Computed values

Task: estimate the PET-OMat-S (machine-learned potential) result for RuCuAl12 (Amm2) (at 10 GPa).
Answer: volume 14.6 Å³ per atom

Task: estimate the bond-order (force field) result for Cd₃SeTe₂ (C222, orthorhombic) (-1.5% biaxial strain in the (100) plane) (remark: doubtful: it relaxed to a cell whose proportions differ from the given one's by over 8%).
Answer: volume 27.9 Å³ per atom

Q: What does GGA-PBEsol give for Cu₂AgSb (F4̄3m, cubic) (at 2 GPa)?
A: The volume is 15.9 Å³ per atom.

Task: estimate the PET-OMAD-S (machine-learned potential) result for MoNb (Cmmm, orthorhombic).
Answer: volume 16.3 Å³ per atom

Q: What does MACE-MPA-0 (machine-learned potential) give for Be₂Cd₂S₃Te (P3m1, trigonal)?
A: The volume is 21.6 Å³ per atom.

Q: What does PET-OMat-S (machine-learned potential) give for CoBC (P6̄m2, hexagonal)?
A: The volume is 7.7 Å³ per atom.

Task: estimate the GGA-PBE result for SnSi4CGe4 (R3m).
Answer: volume 21.1 Å³ per atom

Experiment gives CaCO3 (R-3c) a volume of 12.27 Å³/atom (diffraction).
Task: estimate the r²SCAN result for CaCO₃ (P321, trigonal).
Answer: volume 12.4 Å³ per atom